DFT results

We ran r²SCAN on Ag5In [Amm2] and found that its ΔE_f is -0.02 eV per atom.

When silver jarosite (AgFe3(SO4)2(OH)6) is calculated with r2SCAN+U, the ΔE_f is -1.40 eV per atom.

When tetragonal EuScSb [I4/mmm, tetragonal] is calculated with r2SCAN+rVV10, the ΔE_f is -1.04 eV per atom.

We ran r2SCAN+rVV10 on Tl3Ce3US8 [R-3m] and found that its ΔE_f is -1.68 eV per atom.

We ran r²SCAN on cubic FrLa3F10 [Fm-3m, cubic] and found that its ΔE_f is -4.26 eV per atom.

We ran r2SCAN+U+rVV10 on CuSb2F8 [C2/m] and found that its ΔE_f is -2.25 eV per atom.

We ran r²SCAN on ErBiGeO5 [Pbca] and found that its ΔE_f is -2.42 eV per atom.

We ran r²SCAN on tetragonal BaCoAuP [P4/nmm, tetragonal] and found that its ΔE_f is -0.76 eV per atom.

We ran r²SCAN on cubic Ta6MnAl [Pm-3, cubic] and found that its ΔE_f is -0.10 eV per atom.

When trigonal Pu3I7Cl [P3m1, trigonal] is calculated with r2SCAN+rVV10, the ΔE_f is -1.54 eV per atom.

We ran r²SCAN on orthorhombic NdMoO4Cl [Pbam, orthorhombic] and found that its ΔE_f is -2.72 eV per atom.

We ran r²SCAN on tetragonal Rh2FeGe [P4/mmm, tetragonal] and found that its ΔE_f is -0.34 eV per atom.

When hexagonal InGa4Bi [P6/mmm, hexagonal] is calculated with r²SCAN, the ΔE_f is 0.14 eV per atom.

When ZnCO3 (R-3c) is measured, the formation enthalpy is -194.2 kcal/mol (precipitated). We ran r²SCAN on orthorhombic zinc carbonate (ZnCO3) [Pnma, orthorhombic] and found that its ΔE_f is -1.52 eV per atom.

When FeAsO4 (P21/c) is measured, the formation enthalpy is -899 kJ/mol (298.15 K, calorimetry). When FeAsO4 [P3121] is calculated with r2SCAN+U, the ΔE_f is -1.52 eV per atom.

When triclinic C16H16CuN2O5 [P-1, triclinic] is calculated with r2SCAN+rVV10, the ΔE_f is -0.29 eV per atom.

We ran r²SCAN on orthorhombic Ti5Ir6In [Cmmm, orthorhombic] and found that its ΔE_f is -0.84 eV per atom.

We ran r²SCAN on monoclinic Sr6Ag2O [P2_1/c, monoclinic] and found that its ΔE_f is -0.73 eV per atom.

We ran r²SCAN on triclinic ZnGa6Sn [P-1, triclinic] and found that its ΔE_f is 0.12 eV per atom.

When In3Ga13 [Pmm2] is calculated with r²SCAN, the ΔE_f is 0.09 eV per atom.

When monoclinic TiNiPt3 [C2/m, monoclinic] is calculated with r²SCAN, the ΔE_f is -0.66 eV per atom.

We ran r²SCAN on Sr2AgIn2 [Amm2] and found that its ΔE_f is -0.45 eV per atom.

We ran r2SCAN+U on Cu2Mn3Ti(PO4)6 [P1] and found that its ΔE_f is -2.23 eV per atom.

We ran r2SCAN+rVV10 on triclinic C11H7NO2 [P-1, triclinic] and found that its ΔE_f is -0.03 eV per atom.